DFT results

1. zirconium disulfide [P2₁/c, No. 14], (010) surface plane, 12.7 Å thick film: PBE0@PBE ionization potential 5.0 eV [expt.: ZrS2 (P-3m1): ionisation energy = 6.9 eV (single crystal, (001) face, photoemission threshold)]
2. TaSnSe₄ [P-3m1, No. 164]: DFT (PBE) electronic density of states near the Fermi level (within about 0.4 eV) 0.316 states/eV per atom
3. theophrastite (H₂NiO₂), two-dimensional (2D) nanosheet, 1 layer thick: rev-vdW-DF2 ionization potential 2.6 eV
4. ordered In₀.₅Ga₀.₂₅Al₀.₂₅P [Cm, No. 8]: DFT (PBEsol) incompressibility 76 GPa
5. MnZn₄Te₅ [Cm, No. 8], neutral interstitial oxygen atom, simulation box of 30 atoms: DFT (PBE) total spin moment per cell 15 μ_B, maximum site-projected spin moment 4.261 μ_B
6. CuPt-ordered InP₀.₅As₀.₅, substitutional ruthenium impurity at the indium site (next to 3 As and 1 P), substituted fraction x = 1/14: DFT (PBEsol) computed widest DOS gap near the Fermi level EF 0.253 eV, computed occupied-unoccupied gap 0.000 eV
7. MoSSe [P-6m2, No. 187], substitutional vanadium impurity at the molybdenum site (next to 6 S), substituted fraction x = 1/8: MACE-MPA-0+D3(BJ) (machine-learned potential) ΔE_sub 0.2 eV
8. KTlCr₂F₆ [Fm-3m, No. 225], substitutional lead impurity at the thallium site, substituted fraction x = 1/4: revPBE computed occupied-unoccupied gap 0.000 eV
9. potassium chloride: DFT (PBE) length of lattice vector a 6.352 Å, density ρ 1.932 g/cm^3, mean nearest-neighbour distance 3.176 Å, smallest interatomic separation 3.176 Å [expt.: a = 6.29 Å (300 K), density = 1.988 g/cm³ (sylvite, 298 K)]
10. ordered Mg₀.₅Cd₀.₂₅Zn₀.₂₅O [Cm, No. 8], substitutional lanthanum impurity at the magnesium site (site 2 of 2), substituted fraction x = 1/8: r2SCAN meta-GGA (remark: doubtful: it includes the strain energy of another functional's geometry) ΔE_sub -0.4 eV
11. TaWTe₄ [P-6m2, No. 187], neutral tellurium-site vacancy (next to 3 W), vs. pure elements, 24 atoms/cell: optB88-vdW (remark: doubtful: it includes the strain energy of another functional's geometry) energy of formation 2.8 eV
12. CoCu2 [I4/mmm], (001) surface, 11.0 Å film: EAM (force field) surface energy 1.5 J/m2
13. SiSe2 [Ibam]: PET-OMat-S+D3(BJ) (machine-learned potential) cell volume per atom 27 Å³ per atom [expt.: volume = 28.25 Å³/atom (diffraction)]
14. Sr₂MgB₂S₆ [C2/m, No. 12], neutral strontium-site vacancy, vs. pure elements, 33 atoms/cell: DFT (PBEsol) energy of formation 5.4 eV
15. ordered Ga₀.₇₅Al₀.₂₅P₀.₅As₀.₅ [R3m, No. 160], (11-20) surface plane, 5.9 Å thick film: r2SCAN meta-GGA (remark: doubtful: it includes the strain energy of another functional's geometry) surface energy 0.9 J/m2
16. LaRu4P12 [Im-3], neutral Xe interstitial, 34-atom cell, from the pure elements: r2SCAN meta-GGA energy of formation 11.9 eV
17. Mo4Se3S5 [Cm], neutral Se-on-Mo antisite (site 1 of 4), 24-atom cell, from the pure elements: r²SCAN+D3(BJ) energy of formation 6.2 eV
18. Ag₂CuAl₂ [Immm, No. 71]: DFT (PBE) length of lattice vector a 2.982 Å, b-axis length 3.922 Å, lattice parameter c 13.59 Å, density ρ 6.962 g/cm^3, mean nearest-neighbour distance 2.674 Å, smallest interatomic separation 2.623 Å
19. ordered W₀.₂₅Mo₀.₇₅S₁.₅Se₀.₅ [Pm, No. 6], substitutional bismuth impurity at the sulfur site (site 1 of 6), dopant: Bi, 8.33%: HSE06 hybrid DFT (remark: doubtful) total spin moment per cell 0.250 μ_B, maximum site-projected spin moment 0.122 μ_B
20. PbMgSSe [R3m, No. 160], (11-20) surface plane, 6.0 Å thick film: HSE06@PBE computed lowest direct band-gap energy E_dir 1.502 eV
21. TiRuGe, (001) film, about 12 Å thick (on the ordered crystal's own axes), with Ta for the outermost Ti: DFT-LDA electronic density of states near the Fermi level (within about 0.2 eV) 0.604 states/eV per atom
22. NbMoCr₂N₂ [P4mm, No. 99]: DFT (PBE) length of lattice vector a 2.999 Å, lattice parameter c 7.309 Å, density ρ 8.105 g/cm^3, mean nearest-neighbour distance 2.045 Å, smallest interatomic separation 1.956 Å
23. greenockite (cadmium sulfide), (10-10) surface plane, 3.6 Å thick film: HSE06@PBE computed lowest direct band-gap energy E_dir 2.892 eV [expt.: bulk CdS (wurtzite, P63mc): band gap = 2.5 eV (bulk)]
24. Ni [Fm-3m], (111) surface, 10.2 Å film: DFT (PBE) work function 5.0 eV [expt.: work function = 5.22 eV (fcc, single crystal, (111) face, thermionic emission)]
25. CaBaZr2O6 [Amm2]: DFT (PBEsol) (remark: doubtful) mh* (harmonic average over directions) 2.239 m_e
26. W₃Mo₄ [R3m, No. 160], substitutional tantalum impurity at the tungsten site (next to 4 Mo and 4 W), substituted fraction x = 1/12: DFT (PBE) (remark: doubtful: it includes the strain energy of another functional's geometry) ΔE_sub -0.5 eV
27. MoCoNiSi₃ [R3m, No. 160], (11-20) surface plane, 7.5 Å thick film: DFT (PBEsol) surface energy 2.1 J/m2
28. ordered Ga₀.₅Al₀.₅P [P3m1, No. 156], (11-20) surface plane, 11.5 Å thick film: SCAN (remark: doubtful: it includes the strain energy of another functional's geometry) surface energy 0.9 J/m2
29. BaAu₂PbO₄ [C2/m, No. 12], (010) surface plane, 9.5 Å thick film: DFT (PBE) (remark: doubtful) work function 4.6 eV
30. Si5C3Ge2 [Imm2], Ga substituting for Si (site 3 of 3), 10% Ga: optB88-vdW (remark: doubtful) electronic density of states near the Fermi level (within about 0.4 eV) 0.112 states/eV per atom
31. BaSrIn2O5 [Cc], neutral In vacancy (6-fold site), 36-atom cell: DFT (PBE) maximum site-projected spin moment 0.357 μ_B
32. ScAlO3 perovskite [Pnma], (001) surface, 9.9 Å film: DFT (PBE) mean nearest-neighbour distance 1.930 Å, height difference between the highest and lowest nuclei in the film 9.105 Å, smallest interatomic separation 1.847 Å